PET-MAD-S 1.6 (machine-learned potential) run on Ti₅MoC₃N₃ (P3m1) finished: lowest optical phonon at the zone centre (negative if imaginary) = 95.41 cm⁻¹
HSE12 run on C11b Cr2Al (I4/mmm), +1% uniaxial strain along [100] finished: lowest optical phonon at the zone centre (negative if imaginary) = 269.6 cm⁻¹
GGA-PBEsol run on Zr₅VAu₂ (P4̄m2) (remark: not the ground state) finished: magnetic moment = 0.08 μB per atom
LDA run on ordered Rb₀.₅Cs₀.₅YS₂ (P6̄m2) finished: formation energy = -2.06 eV per atom
rVV10 run on HfSnS2Se2 (Cm), -1.5% uniaxial strain along [001] finished: lowest optical phonon at the zone centre (negative if imaginary) = 46.12 cm⁻¹
PBEsol+SOC run on Fe₄CoNiB₄ (C2/m) finished: magnetic moment = 0.81 μB per atom
r²SCAN run on Na2MgZrSe4 (P2/m), +0.5% biaxial strain in the (010) plane finished: volume = 23.2 Å³ per atom
OFR2 run on CsSrH₂F (P4/mmm), +2% biaxial strain in the (001) plane finished: computed smallest direct gap = 2.943 eV
r²SCAN run on ordered Cd₀.₆Mg₀.₄S₀.₂Te₀.₈ (Imm2) (remark: without LO-TO splitting) finished: highest zone-center phonon = 289 cm⁻¹
HSE06 run on ordered Rb₂PdSe₀.₅S₁.₅ (Cm) finished: computed band gap = 2.17 eV
WC run on SrZrO₃ (R3̄c) finished: formation energy = -3.48 eV per atom; vs lab value: SrZrO3 (Pnma): formation enthalpy = -3.6634 eV/atom (298 K)
WC run on MgAg2SnTe4 (I-4), +2.4% uniaxial strain along [100] finished: energy relative to the unstrained cell = 1.126 meV/atom, uniaxial stress, positive in tension = 0.454 GPa
r²SCAN-L run on Ca₂Ni₂Ga (C2/m) finished: density of states within about 0.4 eV of the Fermi level = 0.571 states/eV per atom
PET-MAD-S 1.6 (machine-learned potential) run on ordered Mg₀.₂Cd₀.₈Se₀.₆Te₀.₄ (R3m) finished: volume = 30.9 Å³ per atom
GLLB-SC run on Na₂PdC₂ (P3̄m1), -3.6% uniaxial strain along [0001] finished: computed smallest direct gap = 2.141 eV; vs lab value: unstrained Na2PdC2 (P-3m1): smallest direct gap = 2.09 eV (powder, diffuse reflectance)
r²SCAN run on LaCuO₃ (R3̄c), +2.4% uniaxial strain along [0001] finished: density of states within about 0.2 eV of the Fermi level = 0.260 states/eV per atom, energy relative to the unstrained cell = 4.289 meV/atom, uniaxial stress, positive in tension = 4.978 GPa
HISS run on TaV₂ Laves phase (Fd3̄m) finished: volume = 14.6 Å³ per atom; vs lab value: volume = 15.29 Å³/atom (diffraction)
optB86b-vdW run on RuNiAgAl₂ (I4mm), +2.25% biaxial strain in the (001) plane finished: computed band gap = 0.00 eV
evGW@r²SCAN run on CdS (P6₃mc) finished: computed smallest direct gap = 2.326 eV; vs lab value: CdS (sphalerite, F-43m): band gap = 2.42 eV (298 K)
r²SCAN run on hcp Al (P6₃/mmc), -0.8% uniaxial strain along [0001] finished: volume = 15.9 Å³ per atom; vs lab value: unstrained Al (Fm-3m): volume = 16.60 Å³/atom (diffraction)
GGA-PBEsol run on Mg₂PdAuAl (C2/c) finished: formation energy = -0.57 eV per atom
MACE-MPA-0 (machine-learned potential) run on ScAl₂N₃ (P6̄m2), +0.75% uniaxial strain along [1-100] finished: energy relative to the unstrained cell = 0.329 meV/atom, uniaxial stress, positive in tension = 1.274 GPa
rVV10 run on Sn2SiS2Se4 (P3m1) finished: elastic constant C33 = 33.93 GPa, elastic constant C44 = 9.44 GPa, Poisson's ratio (Hill average) = 0.287
r²SCAN run on Ni₂CuZn (C2/m) (remark: without LO-TO splitting) finished: highest zone-center phonon = 281 cm⁻¹